Calculated properties

When rhombohedral In₂O₃ (R-3) is calculated with SevenNet-0 (machine-learned potential), the c44 is 38.25 GPa, the Poisson's ratio (Voigt–Reuss–Hill average) is 0.311, the aggregate compressional wave velocity VP is 5.297 km/s, the transverse elastic wave velocity in the polycrystal is 2.774 km/s and the Debye temperature from elastic wave velocities is 382.6 K.
When rhombohedral Re₃TiS₄Te₄ (R3m) is calculated with PET-MAD-S 1.6 (machine-learned potential), the c44 is 19.56 GPa, the Poisson's ratio (Voigt–Reuss–Hill average) is 0.315, the aggregate compressional wave velocity VP is 3.485 km/s, the transverse elastic wave velocity in the polycrystal is 1.812 km/s and the Debye temperature from elastic wave velocities is 215.9 K.
We ran PET-OMat-S (machine-learned potential) on trigonal AlYN₂ (P3m1) and found that its c44 is 33.61 GPa, its Poisson's ratio (Voigt–Reuss–Hill average) is 0.348, its aggregate compressional wave velocity VP is 6.759 km/s, its transverse elastic wave velocity in the polycrystal is 3.265 km/s and its Debye temperature from elastic wave velocities is 449.4 K.
We ran PET-MAD-S 1.6 (machine-learned potential) on trigonal Al₂V₃Ti₃C₄ (P-3m1) and found that its c44 is 145.1 GPa, its Poisson's ratio (Voigt–Reuss–Hill average) is 0.174, its aggregate compressional wave velocity VP is 8.372 km/s, its transverse elastic wave velocity in the polycrystal is 5.257 km/s and its Debye temperature from elastic wave velocities is 758.4 K.
We ran PET-MAD-S 1.6+D3(BJ) (machine-learned potential) on rhombohedral AgLuPF (R3m) and found that its c44 is 45.18 GPa and its Poisson's ratio (Voigt–Reuss–Hill average) is 0.317.
When trigonal Al₂Ga₄PAs₅ (P3m1) is calculated with GFN1-xTB (tight binding), the c44 is 23.09 GPa, the Poisson's ratio (Voigt–Reuss–Hill average) is 0.288, the empirical Vickers hardness estimate is 4.533 GPa, the aggregate compressional wave velocity VP is 4.760 km/s, the transverse elastic wave velocity in the polycrystal is 2.595 km/s and the Debye temperature from elastic wave velocities is 303.4 K.
Experimentally, Mo (Im-3m) has a C44 of 109 GPa (body-centered cubic, quoted earlier experiment). We ran DFT (r2SCAN) on Mo and found that its c44 is 107.5 GPa.
When cubic Si₃As₄ (P-43m) (on the lattice of Ge3As4) is calculated with DFT-PBE, the c44 is 35.91 GPa, the Poisson's ratio (Voigt–Reuss–Hill average) is 0.188, the aggregate compressional wave velocity VP is 4.630 km/s, the transverse elastic wave velocity in the polycrystal is 2.872 km/s and the Debye temperature from elastic wave velocities is 326.4 K.
When trigonal ordered Hg₀.₂₅Zn₀.₇₅S₀.₇₅Se₀.₂₅ (P3m1) is calculated with Stillinger-Weber (force field), the c44 is 27.97 GPa, the Poisson's ratio (Voigt–Reuss–Hill average) is 0.336, the aggregate compressional wave velocity VP is 4.749 km/s, the transverse elastic wave velocity in the polycrystal is 2.358 km/s and the Debye temperature from elastic wave velocities is 281.6 K.
When tetragonal Al₆Ir₅Rh (P4/mmm) is calculated with MACE-MPA-0 (machine-learned potential), the c44 is 130.9 GPa, the Poisson's ratio (Voigt–Reuss–Hill average) is 0.311, the aggregate compressional wave velocity VP is 5.657 km/s, the transverse elastic wave velocity in the polycrystal is 2.963 km/s and the Debye temperature from elastic wave velocities is 413.2 K.
When tetragonal IrO₂ (P4₂/mnm) is calculated with SevenNet-0 (machine-learned potential), the c44 is 59.00 GPa.
When GaAlN2 (P4/mmm) is calculated with PET-OMat-S (machine-learned potential), the c44 is 228.7 GPa.
We ran PET-OMAD-S+D3(BJ) (machine-learned potential) on trigonal ordered Cd₀.₅Hg₀.₂₅Zn₀.₂₅S (P3m1) (P3m1 order with 30% unlike pairs) and found that its c44 is 14.98 GPa, its highest zone-center phonon frequency of the computed cell is 335.5 cm⁻¹ and its total energy minus that of the P3m1 configuration in which 20% of pairs are unlike is 0.755 meV per atom.
We ran PET-OMat-S (machine-learned potential) on rhombohedral ordered AlP₀.₂As₀.₈ (R3m) and found that its c44 is 36.32 GPa, its Poisson's ratio (Voigt–Reuss–Hill average) is 0.256, its empirical Vickers hardness estimate is 6.177 GPa, its aggregate compressional wave velocity VP is 6.092 km/s, its transverse elastic wave velocity in the polycrystal is 3.487 km/s and its Debye temperature from elastic wave velocities is 405.7 K.
When GeHf5N8 (I-4) is calculated with PET-OMat-S (machine-learned potential), the c44 is 70.27 GPa and the Poisson's ratio (Voigt–Reuss–Hill average) is 0.368.
When trigonal PbSi₅C₆ (P3m1) is calculated with SevenNet-l3i5+D3(BJ) (machine-learned potential), the c44 is 84.15 GPa.
When trigonal PbGe₂Se₃ (P-3m1) is calculated with PET-MAD-S 1.6 (machine-learned potential), the c44 is 48.07 GPa, the Poisson's ratio (Voigt–Reuss–Hill average) is 0.256, the aggregate compressional wave velocity VP is 3.865 km/s, the transverse elastic wave velocity in the polycrystal is 2.215 km/s and the Debye temperature from elastic wave velocities is 251.3 K.
When rhombohedral BiPbAu₂Ca₄ (R-3m) is calculated with PET-OMAD-S (machine-learned potential), the c44 is 19.92 GPa.
We ran PET-OMat-S (machine-learned potential) on tetragonal GaIn₂Sb₃ (I-4m2) and found that its c44 is 26.60 GPa, its Poisson's ratio (Voigt–Reuss–Hill average) is 0.277, its empirical Vickers hardness estimate is 2.933 GPa, its aggregate compressional wave velocity VP is 3.428 km/s, its transverse elastic wave velocity in the polycrystal is 1.903 km/s and its Debye temperature from elastic wave velocities is 194.2 K.
When tetragonal Zn₇S₅Se₂ (I-4m2) is calculated with Stillinger-Weber (force field), the c44 is 31.62 GPa, the Poisson's ratio (Voigt–Reuss–Hill average) is 0.345, the aggregate compressional wave velocity VP is 5.193 km/s, the transverse elastic wave velocity in the polycrystal is 2.523 km/s and the Debye temperature from elastic wave velocities is 307.2 K.
When Y4As2S3 (P-6m2) is calculated with PET-MAD-S 1.6+D3(BJ) (machine-learned potential), the c44 is 31.02 GPa, the Poisson's ratio (Voigt–Reuss–Hill average) is 0.284, the aggregate compressional wave velocity VP is 5.193 km/s, the transverse elastic wave velocity in the polycrystal is 2.852 km/s and the Debye temperature from elastic wave velocities is 322.2 K.
When rhombohedral ordered SnS₀.₅Se₀.₅ (R-3m) (on the lattice of Pb2SSe) is calculated with DFT-PBEsol, the c44 is 37.90 GPa, the Poisson's ratio (Voigt–Reuss–Hill average) is 0.220, the aggregate compressional wave velocity VP is 3.834 km/s, the transverse elastic wave velocity in the polycrystal is 2.298 km/s and the Debye temperature from elastic wave velocities is 252.2 K.
When rock-salt AlAs is calculated with DFT-PBE, the c44 is 20.53 GPa.
When rhombohedral ordered PbS₀.₅Se₀.₅ (R-3m) is calculated with SevenNet-0 (machine-learned potential), the c44 is 33.20 GPa, the Poisson's ratio (Voigt–Reuss–Hill average) is 0.301, the aggregate compressional wave velocity VP is 3.095 km/s, the transverse elastic wave velocity in the polycrystal is 1.651 km/s and the Debye temperature from elastic wave velocities is 179.6 K.